Crystal & Space group & Theory & Average volume per atom [Å3/atom] & measured \\
\hline
TlAsTe2 & R3m, #160 & HSE06 & 31.0 & - \\
TiMnRhGe & F-43m, #216 & PBEsol & 12.9 & - \\
Hf2SnSSe5 & Cm, #8 & HSE06+D3 & 25.9 & - \\
BaCu2Si & P6_3/mmc, #194 & MACE-MPA-0 (machine-learned potential) & 22.2 & - \\
Nb3PS6 & P21/m & r2SCAN & 18.6 & - \\
Pt2Se3Te & C2/m & rev-vdW-DF2 & 21.6 & - \\
L12 CrPt3 & - & PBEsol & 14.4 & volume = 14.52 Å³/atom (diffraction) \\
MgGaAlSe2S2 & C2, #5 & PET-MAD-S 1.6 (machine-learned potential) & 23.8 & - \\
Ru3Co2Ni & P3m1, #156 & PBEsol & 12.1 & - \\
AuCu2Sn4 & R-3m, #166 & r2SCAN & 21.2 & - \\
K2HF & R-3m & SevenNet-0 (machine-learned potential) & 21.2 & - \\
BaSr4SnS6 & C2/m & HSE06 & 28.0 & - \\